Calculated properties

r2SCAN-L run on NbWTiO9 (space group P3m1) finished: net magnetization = 0.2 Bohr magnetons per atom
r2SCAN+SOC run on tetragonal InSc8ZnZr2 (space group I4/mmm, #139) finished: formation energy per atom = -0.1 eV atom⁻¹
PBEsol run on SrCa3Ga2 (space group P4mm) (remark: without LO-TO splitting) finished: top zone-centre optical mode = 182 cm-1
optB86b-vdW run on orthorhombic NbRu2Ta2W (space group Cmmm, #65) finished: V/N = 16 Å^3/atom
HSE06 run on tetragonal AgCdGeNaSe4 (space group I-4, #82), +0.5% strain applied along the [100] axis finished: calculated lowest direct bandgap = 1.831 eV, strain energy = 0.056 meV/atom, σ (uniaxial, tension positive) = 0.133 GPa
r2SCAN run on monoclinic FH2K2Na (space group Cm, #8), +2.4% (001) biaxial strain, out-of-plane dimension fixed finished: lowest zone-centre optic mode frequency (negative when imaginary) = -131.3 cm-1, average high-frequency dielectric constant = 2.402, polarization-averaged long-wavelength refractive index = 1.550
HSE06 run on rhombohedral Mn3Te4Zn (space group R3m, #160) (remark: not the ground state) finished: average electron effective mass = 0.13 mₑ
rev-vdW-DF2 run on CuInTe2 (space group R3m) finished: formation energy per atom = -0.3 eV atom⁻¹ [expt.: CuInTe2 (I-42d): formation enthalpy -107.1 kJ/mol, or -0.2775 eV/atom]
rVV10 run on hexagonal H (space group P63/mmc, #194), under 4 GPa (remark: doubtful: two programs disagree under rVV10) finished: V/N = 6 Å^3/atom
HSE06 run on cubic CrGa4 (space group Im-3m, #229) finished: V/N = 18 Å^3/atom
LDA run on orthorhombic Cs2HfLi2Se4 (space group C222, #21) finished: hole conductivity effective mass (directional harmonic mean) = 1.032 mₑ
PBEsol run on B6O (space group R-3m), at 6 GPa finished: V/N = 7 Å^3/atom [expt.: B6O (R-3m) at ambient pressure: volume 7.37 Å³/atom (diffraction)]
HSE12s run on monoclinic RuSi (space group C2/m, #12) finished: calculated VBM–CBM gap = 0.0 eV [expt.: RuSi (P213): band gap 0.31 eV (activated resistivity)]
r2SCAN+D3(BJ) run on trigonal Cu2GeLa6Se14Si (space group P3, #143) finished: V/N = 25 Å^3/atom
SCAN run on cubic MoNbRuZr (space group F-43m, #216) finished: V/N = 17 Å^3/atom
HSE06 run on monoclinic Ge4TaV (space group C2/m, #12), under 20 GPa finished: average DOS within approximately ±0.2 eV of the Fermi level = 0.251 states/eV per atom